With GGA-PBEsol, we obtain for ordered AlP0.75As0.25 (space group R3m, no. 160) (lattice parameters set to Ga4P3As values) a static ε_r of 11.
Calculations on Mg3Hg2SeTe4 (space group R3m, no. 160) (+2% (0001) biaxial strain, out-of-plane dimension fixed) with AM05 yield a theoretical band gap of 0.6 eV.
Calculations on Mg2Hg2S3Te (space group R3m, no. 160) with MACE-MPA-0+D3(BJ) (machine-learned potential) yield a volume of 27 Å³ per atom.
With HSE12s, we obtain for L12 Pt3Sn (space group Pm-3m, no. 221) (+2% uniaxial strain parallel to [111]) a theoretical band gap of 0.0 eV.
With GGA-PBEsol, we obtain for HfZrCu2Ga2 (space group P-6m2, no. 187) (-0.5% uniaxial strain parallel to [0001]) a volume of 16 Å³ per atom.
Calculations on Co3Cu5 (space group P4mm, no. 99) with GGA-PBEsol yield an E_f of 0.1 eV/atom.
With HSE06 hybrid DFT, we obtain for Cr3Au (space group Pm-3n, no. 223) a volume of 13 Å³ per atom.
With HSE06 hybrid DFT, we obtain for Ni2Cu2Zn (space group R-3m, no. 166) a theoretical band gap of 0.0 eV.
Calculations on Lu3O4Br (space group P4/mmm, no. 123) with PBE0-1/3 yield a theoretical band gap of 3.9 eV.
Calculations on spinel CdAl2O4 (at 4 GPa) with HSE06+BSE yield a refractive index n at 589 nm with electron-hole interaction of 1.883.
Calculations on HgBe7S6Se2 (space group P3m1) with r2SCAN meta-GGA yield a median optical excitation energy of 7.320 eV.
Calculations on Cd6SSeTe4 (space group Cm, no. 8) with Stillinger-Weber (force field) (remark: without LO-TO splitting) yield a highest-frequency Γ mode without LO–TO splitting of 322 cm^-1.
With GGA-PBEsol, we obtain for PbO2 (space group Pnma, no. 62) a volume of 13 Å³ per atom. Measurements on PbO2 (P42/mnm) find a volume of 13.88 Å³/atom (diffraction).
Calculations on ordered Zn0.5Cd0.5S2 (space group P2_1/c, no. 14) with GGA-PBEsol yield a volume of 19 Å³ per atom.
With SevenNet-l3i5 (machine-learned potential), we obtain for SrInGaO4 (space group Imma, no. 74) a volume of 14 Å³ per atom.
Calculations on NbZrW2C4 (space group P2/m) with GGA-PBEsol yield a bulk modulus B of 333 GPa.
Calculations on CdHgZn2S4 (space group I-42m, no. 121) with MACE-MPA-0 (machine-learned potential) yield a polycrystalline shear modulus in the Voigt-Reuss-Hill approximation of 22.82 GPa, an E_VRH of 60.60 GPa, an elastic stiffness c11 of 74.35 GPa, an elastic stiffness c12 of 48.90 GPa, an elastic stiffness c13 of 50.43 GPa and an elastic stiffness c33 of 80.97 GPa.
Calculations on YTiBr6 (space group Fm-3m, no. 225) with GGA-PBEsol yield a volume of 37 Å³ per atom.
With LDA (VWN), we obtain for FeRhPt (space group I4mm, no. 107) (remark: not the ground state) a magnetic moment of 0.9 Bohr magnetons per atom.
With HSE06 hybrid DFT, we obtain for WPt3 (space group Pm-3n, no. 223) a theoretical band gap of 0.0 eV.
Calculations on SrPd2Si2 (space group P4/nmm, no. 129) with r2SCAN meta-GGA yield an E_f of -0.7 eV/atom.
Calculations on C4H5F2NO2 (space group P21/c) (at 4.5 GPa) with MACE-MPA-0+D3(BJ) (machine-learned potential) yield a volume of 8 Å³ per atom. In the lab, C4H5F2NO2 (P21/c) at ambient pressure shows a volume of 9.49 Å³/atom (293 K, diffraction).
Calculations on WAu3 (space group Pmmn, no. 59) (-0.75% uniaxial strain parallel to [010]) with BLYP yield a volume of 18 Å³ per atom.
With mBJ, we obtain for Ba2ScTaO6 (space group P4/mmm, no. 123) a theoretical band gap of 2.3 eV. In the lab, Ba2ScTaO6 (Fm-3m) shows a band gap of 4.66 eV (powder, diffuse reflectance).
Calculations on ZnSnSb2 (space group I-42d, no. 122) (+2.4% uniaxial strain parallel to [110]) with PBEsol+U (remark: doubtful: the gap is so narrow that the bands may be crossed or inverted) yield a theoretical smallest valence-to-conduction band gap at the same k-point of 0.037 eV. In experiments on unstrained ZnSnSb2 (chalcopyrite, I-42d), the band gap is 0.4 eV.
Calculations on CsRbAgBi (space group P2_1/m, no. 11) with GGA-PBEsol yield a Debye temperature Θ_D from the average sound velocity of 103.5 K.
Calculations on LaCuO3 (space group Pm-3m, no. 221) (at 4 GPa) with HSE12s yield a theoretical band gap of 0.0 eV.
With r2SCAN+rVV10, we obtain for Ni3AuSe (space group Pm-3m, no. 221) a volume of 16 Å³ per atom.
Calculations on Sr2AuBiO6 (space group C2/m, no. 12) with r2SCAN meta-GGA yield a bulk modulus B of 104 GPa.
Calculations on Bi3S4 (space group R-3m) with HSE06+D3(BJ) yield a volume of 25 Å³ per atom.
Calculations on Ga2TiO5 (space group Cmcm, no. 63) with r2SCAN meta-GGA yield a lattice constant a of 3.639 angstrom, a lattice parameter b of 9.820 angstrom, a c-axis lattice parameter of 9.991 angstrom, a density of 4.973 g/cm³ and an average nearest-neighbor distance of 1.890 angstrom.
With PET-OMat-S (machine-learned potential), we obtain for CoAg3Au3In5 (space group P3m1, no. 156) an E_f of 0.1 eV/atom.